According to DFT (PBEsol), La substituting for Mg (site 2 of 3) in MgZnO2 (space group Cm) (1 in 6) has a substitution energy of 0.44 eV. At the DFT (PBEsol) level, orthorhombic InAg2Sb (space group No. 25) shows a density of states within about 0.4 eV of the Fermi level of 0.354 states/eV per atom. At the r2SCAN+SOC level, a sheet of monoclinic NbWSe4 (space group No. 8) (2-layer slab) shows a density of states within about 0.2 eV of the Fermi level of 0.492 states/eV per atom. At the PBE+D3 level, InGaSe2 (space group P3m1) shows a volume of 27.7 Å³/atom. According to DFT (r2SCAN), Ge substituting for Bi in LiBi (space group P4/mmm) (1 in 16) has a mean distance from the doped site to its 12 nearest neighbours of 3.104 Å and a change in volume per atom of -1.673 %. At the DFT (LDA) level, TaSn3Se8 (space group C2/m) (remark: doubtful) shows a density of states within about 0.4 eV of the Fermi level of 0.333 states/eV per atom. At the DFT (PBE) level, the (100) facet of orthorhombic Ga3Al2P4As (space group No. 44) (3.9 Å slab) shows a mean distance to the nearest neighbour of 2.319 Å, a distance between the film's outermost nuclei of 2.814 Å and a shortest distance between two atoms of 2.301 Å. According to WC, a neutral missing Cd atom in černýite (Cu2CdSnS4) (pure-element reservoirs, 32-atom supercell) (remark: doubtful: it includes the strain energy of another functional's geometry) has a defect formation energy of 2.17 eV. At the DFT (PBEsol) level, Nb substituting for Ti in Ti2ZrN3 (space group I4/mmm) (1 in 10) shows a density of states within about 0.4 eV of the Fermi level of 0.398 states/eV per atom. According to MACE-MPA-0 (machine-learned potential), tetragonal VCoCu (space group No. 107) has an elastic constant C44 of 95.60 GPa and a Poisson's ratio (Hill average) of 0.398. At the hybrid DFT (HSE06) level, orthorhombic InGaPSb (space group No. 17) (remark: doubtful: the step to a band edge, which was taken from another method's bands, may not hold here) shows a calculated widest gap near the Fermi level of 0.309 eV and a calculated gap between filled and empty levels of 0.309 eV. At the HSE06@PBE level, a sheet of monoclinic SnGeBi4Te8 (space group No. 12) (2-layer slab) shows an electron affinity of 4.15 eV. At the DFT (PBEsol) level, the (11-20) facet of rhombohedral ordered HgSe0.5Te0.5 (space group No. 160) (6.7 Å slab) shows a surface energy of 0.20 J/m2. At the vdW-DF-C09 level, monoclinic GaAl5PSb3As2 (space group No. 6) shows a hole mass (harmonic mean over directions) of 0.161 m_e. At the DFT (PBEsol) level, cubic Mo (space group No. 229) shows a density of states within about 0.2 eV of the Fermi level of 0.607 states/eV per atom and a mean Fermi velocity of 8.212 10⁵ m/s. At the DFT (PBEsol) level, the (11-20) surface of Cd5S3SeTe (space group R3m) (4.2 Å film) shows a mean distance to the nearest neighbour of 2.498 Å, a distance between the film's outermost nuclei of 3.209 Å and a shortest distance between two atoms of 2.441 Å. According to DFT (PBE), rhombohedral SnPbSi2S6 (space group No. 146) (remark: doubtful: it includes the strain energy of another functional's geometry) has an energy of formation of -0.41 eV/atom. At the DFT (PBE) level, a neutral O vacancy in scheelite-type LuVO4 (space group I41/a) (24-atom cell) shows a mean outward shift of the defect site's first shell of neighbours of 0.115 Å and a largest shift of a host atom of 0.245 Å. At the DFT (PBE) level, Zn on the In site in rhombohedral InAlO3 (space group No. 155) (1 out of 8) shows a substitution energy of 1.76 eV. At the HSEsol level, cubic ordered Mg0.75Zn0.25S (space group No. 221) shows a calculated band gap of 1.08 eV. According to PW91, Ga on the Mg site in trigonal SrMg2FeH8 (space group No. 164) (1 out of 6) (remark: doubtful: it includes the strain energy of another functional's geometry) has a substitution energy of 2.20 eV. According to EAM (force field), orthorhombic Fe2PtPd (space group No. 47) has a volume of 13.0 Å³/atom. According to DFT (r2SCAN), orthorhombic GeS (space group Pnma) has a calculated smallest direct gap of 1.361 eV. Experiment gives it a smallest direct gap of 1.6 eV (single crystal, room-temperature absorption). According to DFT (PBE), the (001) facet of monoclinic Pt2Ni3 (space group No. 12) (12.6 Å slab) has a density of states within about 0.2 eV of the Fermi level of 1.519 states/eV per atom, a spin polarisation near the Fermi level of -64.74 % and a largest spin moment on one atom of 0.845 μB.